First-principles data

Pt3Cd3Sn2 in Pm (+3% uniaxial strain along [001], other dimensions held) was studied in PBEsol, where its nearest-neighbor distance averaged over all atoms equals 2.720 Å, its shortest Sn nearest-neighbour distance equals 2.646 Å and its longest Sn–neighbour distance in the first coordination sphere equals 2.975 Å.
Within HSE06+D3(BJ), wurtzite boron phosphide in P6_3mc is found to have a calculated lowest direct bandgap of 3.643 eV. As measured, BP (F-43m) has a smallest direct gap of 4.25 eV (film, photo- and electroreflectance).
MoAg in Pmma was studied in PET-OMAD-S (machine-learned potential) (remark: without LO-TO splitting), where its top zone-centre optical mode equals 220 cm-1.
SnSi3O8 in Cmmm was studied in SevenNet-0 (machine-learned potential), where its V/N equals 9 Å³/atom.
SnZnSSe in R3m was studied in LDA (remark: doubtful: the gap is so narrow that the bands may be inverted), where its orientationally averaged effective hole mass (harmonic average) equals 0.167 m₀.
Mo2VN3 in P-3m1 (at 1.5 GPa) was studied in PBEsol, where its lattice constant a equals 2.818 Å, its lattice parameter c equals 8.141 Å, its volumetric mass density equals 8.448 g/cm³, its nearest-neighbor distance averaged over all atoms equals 2.097 Å and its average distance from the Mo site to its 6 nearest neighbors equals 2.160 Å.
w-boron nitride in P6_3mc (+2% biaxial strain in the (0001) plane) was studied in PET-MAD-S 1.6 (machine-learned potential), where its energy relative to the unstrained structure equals 14.30 meV/atom and its mean in-plane stress (negative in compression) equals 18.77 GPa.
FeNiSbBr in P3m1 (on the lattice of FeNiAsBr) was studied in PBEsol, where its density of states within about 0.2 eV of the Fermi energy equals 1.036 states/eV per atom, its mean carrier speed at the Fermi energy equals 2.005 10⁵ m/s, its spin polarization near EF equals -44.51 % and its largest single-site spin moment (m_max) equals 2.086 Bohr magnetons.